Computed values

formula & space group & theory & result & measured \\
\hline
InTeS & P21/c, no. 14 & HSEsol & computed least direct gap 0.99 eV; computed band gap with spin-orbit coupling 0.53 eV; density 5.63 g/cm³; energy above competing phases 57 meV/atom & - \\
Tl4SiS4 & Cc, no. 9 & HSE06 & computed least direct gap 2.98 eV; computed band gap with spin-orbit coupling 2.45 eV; density 5.98 g/cm³; energy above competing phases -25 meV/atom & Tl4SiS4 (monoclinic): density = 6.59 g/cm³ (calculated from lattice parameters, X-ray); Tl4SiS4 (phase not stated): band gap = 2.2 eV \\
CeHf3O8 & P1, no. 1 & HSE06 & computed least direct gap 3.73 eV; computed band gap with spin-orbit coupling 3.54 eV & - \\
In2SnTe & I-42d, no. 122 & HSE06+D3 & computed least direct gap 0.54 eV; density 5.70 g/cm³; energy above competing phases 60 meV/atom & - \\
brookite titanium dioxide & - & HSE06 & computed least direct gap 3.91 eV; density 4.16 g/cm³; energy above competing phases 17 meV/atom & band gap = 3.23 eV (brookite), density = 4.17 g/cm³ (brookite, given as relative density) \\
lithium antimonide (Li3Sb) & P63/mmc, no. 194 & HSE06+D3 & computed least direct gap 2.49 eV; density 3.36 g/cm³; energy above competing phases 47 meV/atom & density = 2.96 g/cm³ (hexagonal, calculated from crystal structure); Li3Sb (Fm-3m): smallest direct gap = 3.1 eV (film, optical) \\
ordered BeSe0.5S0.5 & P-4m2, no. 115 & HSE06 & computed least direct gap 3.62 eV & - \\
ordered Cd0.8Zn0.2O & R3m, no. 160 & HSE06 & computed least direct gap 1.08 eV; computed band gap with spin-orbit coupling 1.07 eV & Cd0.8Zn0.2O (alloy, Fm-3m): optical gap = 2.52 eV (film, Optical gap) \\